{"compound": "titania(B)", "space_group": "No. 12", "method": "r2SCAN", "volume [Å³ per atom]": 11.9, "measured": "TiO2 (P42/mnm): volume 10.39 Å³/atom (diffraction)"}
{"compound": "Al₂Zn₃S₅Se", "space_group": "No. 146", "system": "-1.5% biaxial strain in the (0001) plane", "method": "r2SCAN", "volume [Å³ per atom]": 20.8}
{"compound": "CuKS", "space_group": "No. 63", "method": "PET-MAD-S 1.6 (machine-learned potential)", "volume [Å³ per atom]": 21.5}
{"compound": "Sn₂VSe₆", "space_group": "No. 148", "method": "r2SCAN+D3(BJ)", "remark": "not the ground state; doubtful", "volume [Å³ per atom]": 24.2}
{"compound": "Sc₂Si", "space_group": "No. 129", "method": "r2SCAN", "volume [Å³ per atom]": 20.3}
{"compound": "W₂TiZrN₂", "space_group": "No. 38", "method": "optB86b-vdW", "volume [Å³ per atom]": 13.1}
{"compound": "PdKRbC₂", "space_group": "No. 156", "method": "r2SCAN", "volume [Å³ per atom]": 25.3}
{"compound": "NaGeCl3", "space_group": "R3c", "system": "+1.5% biaxial strain in the (0001) plane", "method": "r2SCAN+D3(BJ)-ATM", "volume [Å³ per atom]": 29.0}
{"compound": "Si₅Ge₃", "space_group": "No. 1", "method": "PET-OMat-S (machine-learned potential)", "volume [Å³ per atom]": 19.5}
{"compound": "NiSbTe", "space_group": "P3m1", "method": "rVV10", "volume [Å³ per atom]": 23.8}
{"compound": "Mg4SiGeO8", "space_group": "P3m1", "method": "r2SCAN", "volume [Å³ per atom]": 10.7}
{"compound": "InTaO4", "space_group": "F-43m", "method": "OFR2", "volume [Å³ per atom]": 29.5, "measured": "InTaO4 (P2/c): volume 11.98 Å³/atom (diffraction)"}
{"compound": "Zr₂LaBaO₅", "space_group": "No. 123", "method": "PBEsol", "volume [Å³ per atom]": 15.0}
{"compound": "Cu₂Au₃", "space_group": "No. 12", "method": "PET-OMAD-S (machine-learned potential)", "volume [Å³ per atom]": 14.9}
{"compound": "Zn₃Mg₄O₇", "space_group": "No. 139", "method": "PBEsol", "volume [Å³ per atom]": 9.5}
{"compound": "AlZn₂NaTe₄", "space_group": "No. 121", "method": "HISS", "volume [Å³ per atom]": 31.1}